DFT results

crystal, space group, system, method, remark, result, measured
Mg2Pb3GeSn2S8, C2/m, -, r²SCAN, -, volume 23.2 Å³/atom, -
Sc2FeZn4Ge2, I4/mmm, at the lattice parameters of Sc2FeAl4Ge2, LAK, -, density of states within about 0.2 eV of the Fermi level 0.382 states/eV per atom; spin polarisation near the Fermi level -18.87 %; largest spin moment on one atom 2.714 μB, -
C31H19N3, Cc, (001) plane strained biaxially by -0.5%, rVV10, -, longest distance from N to its first shell of neighbours 1.420 Å; strain normal to the (001) plane 0.787 %, -
CrPt9Ag2, P4/mmm, -, MS1, -, net magnetic moment 0.25 μB/atom, -
Mg5Ni3O8, R-3m, spins up-up-down, r²SCAN, -, net magnetic moment 0.12 μB/atom, -
ErPO4, I41/amd, -, PBEsol, -, volume 11.8 Å³/atom, volume 11.73 Å³/atom (diffraction)
TiNb5NiPt, Pmm2, (100) plane strained biaxially by -1.5%, HISS+SOC, -, density of states within about 0.2 eV of the Fermi level 0.508 states/eV per atom, -
AgCuAl3, Imm2, -, PET-OMat-S (machine-learned potential), -, lowest optical phonon at the zone centre (negative if imaginary) 75.50 cm⁻¹, -
HfMn2As2, I4/mmm, +0.5% biaxial strain in the (110) plane, HSE06, -, "density of states within about 0.2 eV of the Fermi level 0.450 states/eV per atom; energy relative to the unstrained cell 0.631 meV/atom; mean in-plane stress, positive in tension 1.101 GPa", -
ZnBi2Se4, R3m, -, HSE06+D3(BJ), -, computed smallest direct gap 1.195 eV, -
GeSi7C2, Imm2, applied [010]–[001] shear of +2.25%, r2SCAN-L, -, density of states within about 0.2 eV of the Fermi level 0.053 states/eV per atom, -
dimanganese trisulfide (Mn2S3), R-3c, P = 1.5 GPa, r²SCAN, -, net magnetic moment 0.00 μB/atom, -
Ta2WMo6, C2/m, +1% [001] uniaxial strain, PBEsol, -, "density of states within about 0.2 eV of the Fermi level 0.497 states/eV per atom; energy relative to the unstrained cell 1.537 meV/atom; uniaxial stress, positive in tension 3.126 GPa", -
CeSc2In3, P4/mmm, on the lattice of CeY2In3, PBEsol, -, density of states within about 0.2 eV of the Fermi level 1.750 states/eV per atom; spin polarisation near the Fermi level 45.71 %; largest spin moment on one atom 0.784 μB, -
C3H9ClSn, P2_1/m, P = 2 GPa, DD-r2SCANH, -, computed smallest direct gap 8.005 eV, -
IrPt5Cu4, P4/mmm, -, PET-OMat-S (machine-learned potential), -, lowest optical phonon at the zone centre (negative if imaginary) 36.03 cm⁻¹, -
C14H6Br2O2, P-1, P = 2 GPa, r2SCANh, -, computed band gap 1.85 eV, -
La4IrRh3Au2, Cm, +0.75% [100] uniaxial strain, PBEsol, -, "density of states within about 0.2 eV of the Fermi level 0.659 states/eV per atom; energy relative to the unstrained cell 0.328 meV/atom; uniaxial stress, positive in tension 0.499 GPa", -
C10H8, P21/c, at 1.5 GPa, r2SCAN+rVV10, -, mean electron effective mass 2.56 m_e, -
Y4SnWS2, P2/m, -, PBEsol, doubtful: it relaxed to a cell whose proportions differ from the given one's by over 8%, computed band gap 0.00 eV, -
Ga2BN3, Imm2, P = 7.5 GPa, r²SCAN, -, computed smallest direct gap 3.343 eV, -
La2MnIr3P4, P-4m2, -, SCAN+rVV10, -, density of states within about 0.2 eV of the Fermi level 0.410 states/eV per atom, -
Mg4SSe2Te, I-42m, -, LAK, doubtful: it includes the strain energy of another functional's geometry, formation energy -1.36 eV/atom, -
HfNbCSb, P-3m1, -, PBEsol+DMFT, -, largest lasting moment of a d shell in the paramagnet 0.071 μB; largest instantaneous moment of a d shell 1.702 μB; mass enhancement of the quasiparticles 1.039, -
Au4Ag4Sn, I4/mmm, -, OFR2, doubtful: it includes the strain energy of another functional's geometry, formation energy -0.05 eV/atom, -
TaPtCu2, Pmmn, -, EAM (force field), -, lowest optical phonon at the zone centre (negative if imaginary) 70.34 cm⁻¹, -
KGaGeO4, I-4, I-4 atomic arrangement with 33% mixed pairs, r²SCAN, -, density 3.541 g/cm³; mean distance to the nearest neighbour 1.883 Å; lattice constant a 5.521 Å; lattice constant c 22.66 Å, -
Hf2CrMoN2, Amm2, -, PET-OMat-S (machine-learned potential), -, formation energy -0.84 eV/atom, -
C8H8N2S2, C2/c, P = 3 GPa, HSE06+D3, -, computed smallest direct gap 2.035 eV, -
CrCu3, Pm-3m, at the lattice parameters of CrIr3, r²SCAN, -, net magnetic moment 1.11 μB/atom, -
Ti3Cu4, I4/mmm, -, PBEsol+SOC, -, "density of states within about 0.2 eV of the Fermi level 0.518 states/eV per atom; largest spin moment on one atom 0.300 μB; largest orbital moment on one atom, in size 0.003 μB", "ordered moment 0.17 μB (single crystal, for Ti, 5 K, single-crystal neutron diffraction)"
FeMnO3, P21/m, at 12 GPa, MGGAC, doubtful: the gap is so narrow that the bands may be crossed or inverted, computed band gap 0.06 eV, -